First-principles data

Crystal & Space group & System & Functional & Remark & Computed band-gap energy [eV] & lab value \\
\hline
half-Heusler LiZnAs & F-43m & - & HSE06 & - & 1.63 & band gap = 1.51 eV (300 K, optical absorption edge) \\
Mg2O5Zn3 & R3m & ε_biax = +0.8% in the (0001) plane & PBE & - & 1.19 & Zn0.6Mg0.4O (alloy, wurtzite, P63mc): optical gap = 4.35 eV (film, 298 K, approximate, excitonic absorption edge, barrier layers, optical transmittance) \\
Li2NbS6Ta & R-3 & -1.5% axial strain in the [0001] direction & PBE & - & 0.00 & - \\
In2AlN3 & Imm2 & - & HSE06@PBE & - & 1.58 & - \\
ScAlN2 & P3m1 & at 8 GPa & HSE03 & - & 4.35 & - \\
C5NbTa4 & P-6m2 & - & PBEsol & - & 0.00 & - \\
HfZrO4 & Pmmn & +1.6% biaxial strain in the (001) plane, other dimensions held & HSE06@PBE & - & 5.97 & - \\
HfSn3O8 & Pmmm & - & rev-vdW-DF2 & - & 1.35 & - \\
Ni2SeTe & P-4m2 & - & RPBE & - & 0.00 & - \\
GeO6Si2 & C222 & uniaxial strain ∥ [001]: +1.6%, transverse dimensions constant & HSE06@PBE & - & 6.23 & - \\
wurtzite zinc(II) sulfide & - & ε_biax = +2% in the (10-10) plane & HSE06@PBE & - & 2.95 & unstrained ZnS (2H, P63mc): band gap = 3.91 eV (2 K, gap at Gamma) \\
Bi2Sb2Se3Te3 & C2/m & - & LDA & - & 0.00 & - \\
Sc5GaN6 & C2/m & on the lattice of Sc5InN6 & r2SCAN & - & 0.73 & - \\
Hf3N8Si3 & R3 & - & r2SCAN & - & 3.17 & - \\
Fe2CoNiB4 & Pm & - & LDA & - & 0.00 & - \\
CuSnO3 & R32 & - & HSEsol & - & 0.00 & - \\
Co8NbTi3 & R3m & ε_biax = +3% in the (11-20) plane, all other strains zero & PBEsol & - & 0.00 & - \\
Cd3Ga2O8Sn & Cm & ε_biax = +2% in the (100) plane, all other strains zero & PBE+D3(BJ) & - & 0.26 & - \\
Hf5S2Se8 & P-3m1 & ordered P-3m1 structure with 20% unlike-atom pairs & HSE06@PBE & - & 1.03 & HfS0.4Se1.6 (alloy, CdI2-type layered hexagonal, P-3m1): band gap = 1.35 eV (300 K, optical absorption) \\
Pb4Se5Sn & I4/mmm & ε_biax = -1% in the (001) plane & LAK & - & 0.66 & - \\
TaVC2 & P-6m2 & - & RPBE & - & 0.00 & - \\
novgorodovaite (CaCH2O3Cl) & - & ε_biax = -2% in the (001) plane & PBEsol & - & 3.39 & - \\
Zn6SeS2Te3 & P31m & +1.6% biaxial strain in the (0001) plane, other dimensions held & HSE06@PBE & - & 1.16 & - \\
S3Sn2Te & - & two-dimensional (2D) nanosheet & HSE06 & doubtful: the cells may differ in a second way, such as a distortion that only some of them made, so their differences needn't come from the stated change & 0.23 & - \\